LuMn6Ge6 (P6/mmm): theory against experiment

Lattice constant a
- calculated, DFT (PBE): 5.165 Å
- experiment: 5.208 Å (diffraction)
- experiment: 5.211 Å
- experiment: 5.199 Å (diffraction)
- experiment: 5.215 Å (diffraction)

Lattice constant c
- calculated, DFT (PBE): 8.1 Å
- experiment: 8.117 Å (diffraction)

Volume
- calculated, DFT (r2SCAN): 14.35 Å³/atom
- calculated, DFT (PBE): 14.39 Å³/atom
- experiment: 14.69 Å³/atom (diffraction)
- experiment: 14.62 Å³/atom (diffraction)
- experiment: 14.62 Å³/atom (diffraction)